First-principles data

BaSiO3 [P-1], (001) face by DFT-r2SCAN → ionisation energy 5.32 eV
Fe5Al4Si [P4/mmm] by DFT-r2SCAN → V/N 11.9 Å3/atom
CaCuO2 [Cmmm] by r2SCAN+U → E_f -2.01 eV atom⁻¹
palmierite-type Sr3V2O8 by r2SCAN+rVV10 → calculated band-gap energy 4.11 eV [experimental value: band gap = 3.45 eV (powder, 295 K, UV-visible diffuse reflectance)]
LaRuSi3 [I4mm] by DFT-r2SCAN → V/N 18.1 Å3/atom
Li4Al3Cr3Sb2O16 [Cm] by PBEsol+DMFT at 600 K → magnetic-ion PDOS normalized to the total DOS at the poorer DMFT gap edge (0 when the gap is absent or determined by a wide band) 59 %
CsCu4S3 [P4/mmm] by DFT-r2SCAN → shear modulus G 23 GPa, Young's modulus 61 GPa
KSbO3-type Bi3Ir3O11, double counting: following, bands: r2scan, kelvin: 600 by r2SCAN+DMFT at 600 K with no U on the anions, paramagnetic → energy gap from paramagnetic DMFT 0.0 eV, DFT+DMFT mass enhancement factor 1.15, maximum single-axis long-lived local moment of the paramagnetic phase from DMFT 0.17 μ_B, largest single-axis instantaneous local moment from dynamical mean-field theory 1.34 μ_B
Al2Si2O7 [C2/c] by PBE0 → E_f -3.03 eV atom⁻¹ [experimental value: Al2Si2O7 (metakaolinite): formation enthalpy = -792.7 kcal/mol (298 K)]
TbCrSe3 [Pnma] by r2SCAN+rVV10 → shear modulus G 49 GPa, Young's modulus 123 GPa
Cu5FeO8 [F-43m] by HSEsol → E_f -0.69 eV atom⁻¹
OsAl2 [I4/mmm] by DFT-HSE06 → calculated minimum direct energy gap 2.09 eV, calculated E_gap with SO coupling 1.05 eV